Calculated properties

Crystal	Symmetry	System	experiment	Method	Result
TiRuO3	R-3	-	-	PBEsol	calculated smallest direct gap 0.417 eV
Al4Ga4TeSe7	P3m1, #156	-	-	HSE06+D3(BJ)	calculated smallest direct gap 1.897 eV; hole mass (harmonic mean over directions) 0.279 m_e; shear modulus (Hill average) 22.67 GPa; Young's modulus (Hill average) 56.31 GPa; elastic constant C11 102.8 GPa; elastic constant C12 27.57 GPa
Ba2AuN	R-3m	-	-	mTASK	calculated smallest direct gap 1.348 eV
cubic diamond (carbon)	-	-	smallest direct gap 7.12 eV (diamond, onset of direct absorption, natural diamond, optical absorption)	LDA	calculated smallest direct gap 5.638 eV
GaTlF6	R-3, #148	-	-	RS-DDH+SOC	calculated smallest direct gap 7.100 eV
MgBaGe	Pnma, #62	-	-	HSE06	calculated smallest direct gap 0.374 eV
SnCd2Se2S2	Fmm2, #42	-	-	HISS+SOC	calculated smallest direct gap 2.579 eV
CaO3	Aea2	+0.5% biaxial strain in the (001) plane	-	PBEsol	calculated smallest direct gap 2.347 eV
Al2Ga2P3Sb	C2, #5	at p = 6 GPa	-	r2SCAN	calculated smallest direct gap 1.364 eV
Cd3MgSTe3	R3m, #160	-	-	HSE06	calculated smallest direct gap 1.351 eV; hole mass (harmonic mean over directions) 0.283 m_e
SnMgNa2Se4	I-4, #82	at p = 1 GPa	-	HSE06	calculated smallest direct gap 2.645 eV
CdPb5S5Se	P3m1, #156	+1% uniaxial strain parallel to [0001]	-	HISS+SOC	calculated smallest direct gap 0.709 eV
RbFr2H3	I4/mmm, #139	ε_biax = -1% in the (100) plane	-	HSEsol+SOC	calculated smallest direct gap 2.834 eV
TiSiC2	P3m1	at 12 GPa	-	LDA	calculated smallest direct gap 0.968 eV
alpha-beryllium monoxide	-	ε_biax = -0.75% in the (11-20) plane	unstrained BeO (P63mc): band gap 10.6 eV	PBE0	calculated smallest direct gap 10.40 eV
SnSSe	P21/m, #11	-	-	GW (G0W0 from HSE06)	calculated smallest direct gap 2.032 eV
Sn3S5Se	P31m, #157	-	-	r²SCAN+D3(BJ)	calculated smallest direct gap 1.809 eV
Cd2PbTe3	Imm2, #44	-	-	DD-RSH-CAM	calculated smallest direct gap 2.300 eV
BeZn3Se4	Pm	+1.6% biaxial strain in the (010) plane	-	HSE06	calculated smallest direct gap 2.697 eV
hexagonal gallium monophosphide	-	(10-10) in-plane biaxial strain of +1.5%, no out-of-plane cell relaxation	GaP (P63mc): band gap 2.19 eV (nanostructure, film, 10 K, photoluminescence excitation)	TASK	calculated smallest direct gap 2.208 eV
gallium orthoniobate	F-43m, #216	-0.75% uniaxial strain parallel to [110]	-	LAK	calculated smallest direct gap 5.157 eV
AlGa2ScN4	Pmm2, #25	+3% uniaxial strain parallel to [100]	-	HSE12s	calculated smallest direct gap 4.126 eV
LiYSSe	R3m	-	-	r2SCAN	calculated smallest direct gap 3.243 eV
MgScRbBr6	P312, #149	-	-	N12-SX	calculated smallest direct gap 4.711 eV